BaSi2-type BaGe2, K_Ba (9-fold site), 1 in 16 by HSE06 hybrid DFT -> calculated widest gap near the Fermi level 0.990 eV, calculated gap between filled and empty levels 0.000 eV [measured: undoped BaGe2 (orthorhombic, Pnma): band gap = 1.0 eV]
Cr2Si2O7 [C2/m, no. 12], Zn_Cr, 1 in 6 by DFT (PBEsol) (remark: not the ground state) -> calculated widest gap near the Fermi level 1.139 eV, calculated gap between filled and empty levels 0.000 eV
Na4Ag2PSb [Amm2], neutral Na-on-Ag antisite, 32-atom cell by HSE06 hybrid DFT -> calculated widest gap near the Fermi level 0.938 eV, calculated gap between filled and empty levels 0.938 eV
BaHfV2O8 [P-3m1, no. 164] by HSE06 hybrid DFT -> calculated widest gap near the Fermi level 4.686 eV, calculated gap between filled and empty levels 4.686 eV
SrCaS2O8 [P-3m1, no. 164], Cl_O (1-fold site), 1 in 24 by HSE06 hybrid DFT -> calculated widest gap near the Fermi level 2.479 eV, calculated gap between filled and empty levels 2.380 eV, net spin moment of the cell 1 μB, largest spin moment on one atom 0.260 μB
SrAg6F8 [R-3, no. 148] by SG4 -> calculated widest gap near the Fermi level 0.745 eV, calculated gap between filled and empty levels 0.745 eV
CdZnS2 [Cm, no. 8], Hg_Cd (site 1 of 2), 1 in 8 by r²SCAN+rVV10 -> calculated widest gap near the Fermi level 1.760 eV, calculated gap between filled and empty levels 1.760 eV
In3Ga3Al2P8 [Pmm2, no. 25] by r²SCAN+D3(BJ) -> calculated widest gap near the Fermi level 1.727 eV, calculated gap between filled and empty levels 1.727 eV
MgCdZn2Te4 [R3m], neutral Te vacancy (next to 3 Mg and 1 Zn), 32-atom cell by r²SCAN+D3(BJ) -> calculated widest gap near the Fermi level 1.089 eV, calculated gap between filled and empty levels 1.089 eV
Na2InRhO4 [P2/m], Cd substituting for In, 1 in 4 by HSE06 hybrid DFT -> calculated widest gap near the Fermi level 2.240 eV, net spin moment of the cell 1 μB, largest spin moment on one atom 0.155 μB
MgCd3S4 [P-4m2, no. 115], Be_Mg, 1 in 4 by HSE06 hybrid DFT -> calculated widest gap near the Fermi level 2.558 eV, calculated gap between filled and empty levels 2.558 eV
Sn3Ge3Si10 [Cm] by PBEsol0 -> calculated widest gap near the Fermi level 1.121 eV, calculated gap between filled and empty levels 1.121 eV
Be2Cl3I [Cm, no. 8], Cu_Be, 1 in 12 by HISS -> calculated widest gap near the Fermi level 4.533 eV, calculated gap between filled and empty levels 2.214 eV, net spin moment of the cell 1 μB, largest spin moment on one atom 0.627 μB
Zr3GeO8 [I-42m, no. 121], Li_Ge, 1 in 4 by HSE06 hybrid DFT -> calculated widest gap near the Fermi level 3.745 eV, calculated gap between filled and empty levels 0.317 eV, net spin moment of the cell 3 μB, largest spin moment on one atom 0.565 μB
Mo4Se3Te5 [Pm, no. 6] by B3LYP -> calculated widest gap near the Fermi level 1.735 eV, calculated gap between filled and empty levels 1.735 eV
YVO4 [I41/amd, no. 141], Ir_V, 25% Ir by mBEEF (remark: doubtful) -> calculated widest gap near the Fermi level 1.314 eV [measured: undoped YVO4 (I41/amd): optical gap = 4.0 eV (approximate absorption edge)]
Ba2Sn3S8 [C2/m, no. 12], Br_S (site 2 of 3), 1 in 16 by HSE06 hybrid DFT -> calculated widest gap near the Fermi level 1.624 eV, calculated gap between filled and empty levels 0.000 eV
SrAgCrSe3 [P21/m, no. 11], Pt_Ag, 1 in 4 by HSE06 hybrid DFT -> calculated widest gap near the Fermi level 0.455 eV, calculated gap between filled and empty levels 0.455 eV, net spin moment of the cell 11 μB, largest spin moment on one atom 3.226 μB
MgTiIrGa [F-43m, no. 216], Ta_Ti, 1 in 16 by DFT (PBEsol) -> calculated widest gap near the Fermi level 1.006 eV, calculated gap between filled and empty levels 0.000 eV
Pb4S2SeTe [Pm] by HSE06 hybrid DFT -> calculated widest gap near the Fermi level 0.681 eV, calculated gap between filled and empty levels 0.681 eV
RbLiCl2 [Cmcm], S substituting for Cl (4-fold site), 1 in 24 by r2SCAN meta-GGA -> calculated widest gap near the Fermi level 3.688 eV, calculated gap between filled and empty levels 1.094 eV
Ga2TeS, Sn_Ga (next to 1 Ga and 3 Te) in a sheet, 1 in 18 by HSE06 hybrid DFT -> calculated widest gap near the Fermi level 1.054 eV, largest spin moment on one atom 0.241 μB
2H β-GaSe by HSEsol -> calculated widest gap near the Fermi level 1.794 eV, calculated gap between filled and empty levels 1.794 eV [measured: band gap = 2.0 eV]
Mg2InPN4 [Pmn21, no. 31], Hg_In, 1 in 8 by TM -> calculated widest gap near the Fermi level 1.540 eV, calculated gap between filled and empty levels 0.000 eV